Simulation summary

zircon-type dysprosium vanadate by MACE-MPA-0 (machine-learned potential) → volume 13.9 Å³ per atom; vs lab value: volume = 13.34 Å³/atom (diffraction)
MnCrB$_2$ [I$\bar{4}$m2, no. 119], 1/1 superlattice by HSE06 → density of states within about 0.4 eV of the Fermi level 0.271 states/eV per atom, spin polarisation near the Fermi level -3.23 %, largest spin moment on one atom 2.693 μB